DFT results

Crystal, Symmetry, Case, Method, Remark, Result, expt.
MnCoSe, No. 216, -, GGA-PBEsol, -, net magnetic moment μ 1.33 μB per atom, -
K2TaNbO6, No. 225, -, GGA-PBEsol, -, volume per atom 12.7 Å³/atom, -
B2 RuSi, -, +3% biaxial strain in the (110) plane, PET-MAD-S 1.6 (machine-learned potential), -, wavenumber of the lowest-lying optical phonon at the Brillouin zone centre (negative if imaginary) 147.7 1/cm, -
Bi2STe2, No. 160, at 3 GPa, PBE+D3(BJ), -, volume per atom 28.6 Å³/atom, Bi2STe2 (R-3m) at ambient pressure: volume 32.48 Å³/atom (diffraction)
Fe2SSe, No. 21, -, GGA-PBE, -, mean density of states in a window of roughly ±0.4 eV centred on EF 1.206 states/eV per atom; max. atomic spin moment ms 2.627 μB, -
TaReS3Te, P3m1, -, LDA, -, volume per atom 18.4 Å³/atom, -
Ge3Si2C, No. 156, -, LDA, doubtful: it includes the strain energy of another functional's geometry, formation energy from the elements 0.36 eV atom⁻¹, -
SnSiSb2, No. 123, -, MACE-MPA-0 (machine-learned potential), without LO-TO splitting, highest optical phonon frequency at Γ 103 1/cm, -
W2Mo2S7Se, P3m1, -, PBE+D3(BJ), -, harmonic mean of the directional hole effective masses 0.858 m0; Hill shear modulus 47.23 GPa; Young's modulus (Voigt–Reuss–Hill average) 113.5 GPa; C11 236.6 GPa; C12 51.80 GPa, -
Y2GeSiO7, Cm, on the lattice of La2GeSiO7, GGA-PBE, -, Hill shear modulus 42.22 GPa; Young's modulus (Voigt–Reuss–Hill average) 105.8 GPa, -
Pb2RuNbO6, No. 124, -, GGA-PBEsol, doubtful: it includes the strain energy of another functional's geometry, formation energy from the elements -1.69 eV atom⁻¹, -
Mn2InO4, No. 227, -, r²SCAN, -, max. atomic spin moment ms 4.210 μB, -
ZnCdGa4O8, F-43m, at 2.5 GPa, CHGNet 0.3.0 (machine-learned potential), -, volume per atom 11.2 Å³/atom, -
Ni3TeO6, No. 146, -, B3LYP, -, max. atomic spin moment ms 1.682 μB, "ordered moment 2.03 μB (for Ni, neutron powder diffraction)"
HfGe3Si2N8, No. 5, -, HSE06@PBE, -, calculated band gap Eg 3.16 eV, -
NbW2MoS8, No. 156, at 2 GPa, PBE+D3(BJ), -, volume per atom 17.1 Å³/atom, -